Simulation summary

Formula & Symmetry & Case & Method & Remark & Result & experimental value \\
\hline
CsMg$_{2}$Zn$_{2}$As$_{3}$ & Pmmm, #47 & neutral Mg-site vacancy, 32 atoms per supercell & hybrid DFT (HSE06) & - & calculated width of the largest electronic gap close to E$_{F}$ 1.256 eV; calculated energy gap between occupied and unoccupied states 0.000 eV & - \\
Hf$_{2}$PtS$_{6}$ & P$\bar{3}$m1, #164 & - & DD-r2SCANH & - & calculated width of the largest electronic gap close to E$_{F}$ 1.560 eV; calculated energy gap between occupied and unoccupied states 1.560 eV & - \\
cubic antiperovskite Ca$_{3}$GeO & - & Ta atom occupying a Ca lattice site, 1 in every 24 substituted & HISS & - & calculated width of the largest electronic gap close to E$_{F}$ 0.528 eV; calculated energy gap between occupied and unoccupied states 0.528 eV; net spin magnetization integrated over the cell 3 μ_B; max. atomic spin moment m$_{s}$ 1.509 μ_B & Ca3GeO (Imma): optical gap = 0.8 eV (from a Tauc plot for a direct gap, at room temperature, by diffuse reflectance, on a pressed powder) \\
ordered PbS$_{0.75}$Se$_{0.25}$ & P$\bar{1}$, #2 & neutral Pb-site vacancy (next to 4 S and 2 Se), 32 atoms per supercell & hybrid DFT (HSE06) & - & calculated width of the largest electronic gap close to E$_{F}$ 1.041 eV; calculated energy gap between occupied and unoccupied states 0.000 eV & - \\
ordered AlAs$_{0.8}$Sb$_{0.2}$ & Imm2, #44 & neutral As-site vacancy (site 1 of 2), 30 atoms per supercell & hybrid DFT (HSE06) & doubtful: the moment doesn't fit the electron count, so bands are partly filled on this k-mesh & calculated width of the largest electronic gap close to E$_{F}$ 0.252 eV; calculated energy gap between occupied and unoccupied states 0.000 eV; net spin magnetization integrated over the cell 0.750 μ_B; max. atomic spin moment m$_{s}$ 0.073 μ_B & - \\
potassium tetraiodoaurate & P2$_{1}$/c, #14 & - & hybrid DFT (HSE06) & - & calculated width of the largest electronic gap close to E$_{F}$ 2.023 eV; calculated energy gap between occupied and unoccupied states 0.952 eV & - \\
Rb$_{2}$PoBr$_{6}$ & Fm$\bar{3}$m, #225 & Sb atom occupying a Po lattice site, 1 in every 4 substituted & hybrid DFT (HSE06) & - & calculated width of the largest electronic gap close to E$_{F}$ 1.442 eV; calculated energy gap between occupied and unoccupied states 0.758 eV; net spin magnetization integrated over the cell 1 μ_B; max. atomic spin moment m$_{s}$ 0.206 μ_B & - \\
RbZn$_{4}$P$_{3}$ & R$\bar{3}$m, #166 & Si atom occupying a P lattice site (4-fold site), 1 in every 12 substituted & hybrid DFT (HSE06) & doubtful & calculated width of the largest electronic gap close to E$_{F}$ 0.662 eV; net spin magnetization integrated over the cell 0.000 μ_B; max. atomic spin moment m$_{s}$ 0.000 μ_B & - \\
rock-salt gallium(III) nitride & Fm$\bar{3}$m, #225 & Be atom occupying a Ga lattice site, 1 in every 27 substituted & TM & - & calculated width of the largest electronic gap close to E$_{F}$ 1.068 eV; calculated energy gap between occupied and unoccupied states 0.000 eV & undoped GaN (2H, P63mc): band gap = 3.4 eV \\
wolframite indium tantalate & - & Lu atom occupying a Ta lattice site, 1 in every 4 substituted & hybrid DFT (HSE06) & - & calculated width of the largest electronic gap close to E$_{F}$ 3.320 eV; calculated energy gap between occupied and unoccupied states 1.556 eV; net spin magnetization integrated over the cell 2 μ_B; max. atomic spin moment m$_{s}$ 0.772 μ_B & - \\
anticotunnite lithia & - & Re atom occupying a Li lattice site (3-fold site), 3.12% Re-doped & mTASK & - & calculated width of the largest electronic gap close to E$_{F}$ 3.815 eV; calculated energy gap between occupied and unoccupied states 2.722 eV & undoped Li2O (Fm-3m): band gap = 8.0 eV (single crystal) \\
PtSi$_{4}$P$_{4}$ & P1, #1 & As atom occupying a P lattice site (site 3 of 4), 12.5% As-doped & r2SCANh & doubtful & calculated width of the largest electronic gap close to E$_{F}$ 0.546 eV; calculated energy gap between occupied and unoccupied states 0.546 eV & - \\